Computed values

We ran PET-OMAD-S (machine-learned potential) on tetragonal Sc<sub>3</sub>Sn<sub>2</sub>Zr (P-4m2) (remark: without LO-TO splitting) and found that its highest Γ-point phonon frequency is 250 1/cm.

We ran BEEF-vdW on hexagonal Ga<sub>2</sub>GeRb<sub>2</sub>Si (P-6m2) ((0001) plane strained biaxially by +3%, remaining dimensions unchanged) (remark: without LO-TO splitting) and found that its highest Γ-point phonon frequency is 266 1/cm.

Experiment gives unstrained BeO (bromellite, P63mc) a highest zone-centre phonon of 1097 cm⁻¹ (Raman). When tetragonal beryllium oxide (BeO) (I4/m) (under biaxial strain of +1.5% in the (001) plane) is calculated with GGA-PBEsol (remark: without LO-TO splitting), the highest Γ-point phonon frequency is 1009 1/cm.

When Cs3Au3P2 (R-3m) is calculated with r²SCAN (remark: without LO-TO splitting), the highest Γ-point phonon frequency is 309 1/cm.

When Ga5P4Sb (Imm2) (+1% biaxial strain in the (100) plane) is calculated with GGA-PBEsol (remark: without LO-TO splitting), the highest Γ-point phonon frequency is 366 1/cm.

We ran MACE-MPA-0 (machine-learned potential) on orthorhombic In<sub>2</sub>Rh (Cmc2<sub>1</sub>) (under uniaxial strain of -1.5% in the [001] direction) (remark: without LO-TO splitting) and found that its highest Γ-point phonon frequency is 199 1/cm.

We ran r²SCAN on orthorhombic MoRu (Pmma) (remark: without LO-TO splitting) and found that its highest Γ-point phonon frequency is 206 1/cm.

When LaAlGe (I41md) is measured, the highest zone-centre phonon is 353 cm⁻¹ (body-centred tetragonal, single crystal, 300 K, polarised Raman). We ran r²SCAN on tetragonal lanthanum aluminum germanide (LaAlGe) (I4<sub>1</sub>md) (remark: without LO-TO splitting) and found that its highest Γ-point phonon frequency is 353 1/cm.